{"formula": "Cd₂HgSSe₂", "sg": "#156", "case": "Te_Se (next to 1 Cd and 3 Hg), 1/8 substitution", "xc": "optB88-vdW", "remark": "doubtful: it includes the strain energy of another functional's geometry", "substitution energy E_sub [eV]": 0.31}
{"formula": "CoCu₂Pt₂", "sg": "#160", "xc": "HSE06", "mean density of states in a window of roughly ±0.2 eV centred on E_F [states/eV per atom]": 0.343, "spin polarisation near the Fermi level [%]": -20.46, "maximum site-projected spin moment [Bohr magnetons]": 2.235}
{"formula": "(110) Pd₃V₂ surface", "sg": "#63", "case": "film 8.9 angstroms in thickness", "xc": "GGA-PBEsol", "remark": "doubtful: a missing or small moment may come from starting with too little spin, or none", "surface energy per unit area [J/m²]": 2.50}
{"formula": "F₆FeNa₂Zn", "sg": "#38", "xc": "optPBE-vdW", "net magnetic moment μ [Bohr magnetons per atom]": 0.40}
{"formula": "Pt2SSe3", "sg": "P3m1", "xc": "r2SCAN+D3(BJ)", "a [Å]": 3.684, "c-axis lattice parameter [Å]": 10.41}
{"formula": "GeNaP", "sg": "#160", "case": "neutral V_P, 48 atoms per supercell", "xc": "GGA-PBEsol", "remark": "doubtful", "net magnetic moment of the simulation cell (spin only) [Bohr magnetons]": 0.500, "maximum site-projected spin moment [Bohr magnetons]": 0.036}
{"formula": "(100) In₂Ti surface", "sg": "#65", "case": "film 8.5 angstroms in thickness", "xc": "MACE-MPA-0 (machine-learned potential)", "surface energy per unit area [J/m²]": 0.83}
{"formula": "Ga₇PdY₂", "sg": "#21", "case": "Hf_Y, 1/6 substitution", "xc": "SOGGA11", "mean density of states in a window of roughly ±0.4 eV centred on E_F [states/eV per atom]": 0.321}
{"formula": "F₅H₄K", "sg": "#88", "case": "Na_K, 1/4 substitution", "xc": "revPBE0", "computed largest energy gap near the Fermi level [eV]": 10.58, "computed highest occupied to lowest unoccupied eigenvalue gap [eV]": 10.58}
{"formula": "Ba₄GeP", "sg": "#70", "xc": "r²SCAN", "mean density of states in a window of roughly ±0.4 eV centred on E_F [states/eV per atom]": 0.526}
{"formula": "NbSn2", "sg": "I4/mmm", "xc": "AM05", "computed energy gap [eV]": 0.00, "experiment": "NbSn2 (Fddd): band gap = 0 eV (a metal, no gap)"}
{"formula": "Zr6MnS2", "sg": "P31m", "case": "neutral Mn-on-S antisite, 27-atom cell", "xc": "PBEsol+DMFT", "long-time d-shell moment in the paramagnet (maximum over sites) [Bohr magnetons]": 2.655, "maximum equal-time d-shell moment [Bohr magnetons]": 3.058}